Within PBE, spinel MgGa2O4 (Fd-3m) (remark: doubtful: it includes the strain energy of another functional's geometry) is found to have a ΔH<sub>f</sub> of -2.11 eV per atom.
Within PET-OMAD-S (machine-learned potential), monoclinic YAlN<sub>2</sub> (C2/m) is found to have an average volume per atom of 13.8 Å³ per atom.
Within PBEsol, orthorhombic ordered Si<sub>0.5</sub>Ge<sub>0.5</sub>O<sub>2</sub> (Cmmm) is found to have a calculated direct gap E<sub>g</sub>,dir of 3.066 eV.
cubic ZrCu<sub>2</sub>Cd (Fm-3m) was studied in SCAN, where its DOS near E<sub>F</sub> (about ±0.2 eV) equals 0.316 states/eV per atom and its average Fermi velocity equals 6.050 10⁵ m/s.
Measurements on MnCoP (Pnma) find a volume of 11.68 Å³/atom (diffraction). Within PBEsol, orthorhombic MnCoP (Pnma) is found to have an average volume per atom of 10.8 Å³ per atom.
In8GeSiO16 (P-1) (at 2 GPa) was studied in PBE, where its electron effective mass equals 0.21 mₑ.
cubic NaAu<sub>2</sub> (Fd-3m) (pressurized to 5 GPa) was studied in SCAN (remark: doubtful), where its DOS near E<sub>F</sub> (about ±0.2 eV) equals 0.209 states/eV per atom.
tetragonal CoPd<sub>2</sub>Ni (P4/mmm) (biaxial ε<sub>∥</sub> = -1.5%, (110) plane) was studied in PBE, where its average volume per atom equals 13.1 Å³ per atom.
Within PBE, InVC2 (P3m1) (+2% uniaxial strain along [0001], other dimensions held) is found to have a mean nearest-neighbour (NN) spacing of 2.004 Å, a distance from carbon to the closest atom in its first coordination shell of 1.833 Å and a distance from C to its farthest first-shell neighbor of 2.238 Å.
tetragonal Pb<sub>2</sub>TiSnO<sub>6</sub> (I4mm) (biaxial ε<sub>∥</sub> = -1.5%, (001) plane) was studied in PBE, where its calculated band gap equals 2.49 eV.
orthorhombic CaMgAsCl (Pmm2) was studied in PBEsol, where its K<sub>0</sub> equals 42 GPa.
A sheet of GeBiSbTe4 (+4% uniaxial strain in its plane, at right angles to a shortest lattice vector) was studied in HSE06@PBE, where its E<sub>vac</sub> − E<sub>VBM</sub> equals 5.23 eV.
tetragonal barium indium tantalate (P4/mmm) was studied in PET-OMat-S (machine-learned potential), where its C<sub>44</sub> equals 72.22 GPa.
Within optB88-vdW, CoNi3Si4 (Pm) is found to have a DOS near E<sub>F</sub> (about ±0.2 eV) of 0.259 states/eV per atom.
Mo3ReS8 (Imm2) was studied in LDA, where its DOS near E<sub>F</sub> (about ±0.4 eV) equals 0.236 states/eV per atom.
Within PBEsol, rhombohedral ordered Mg<sub>0.75</sub>Zn<sub>0.25</sub>Se (R-3m) (+4.5% shear deformation between [0001] and [1-100]) is found to have a strain energy E<sub>s</sub> of 5.220 meV per atom and a stress in shear of 1.893 GPa.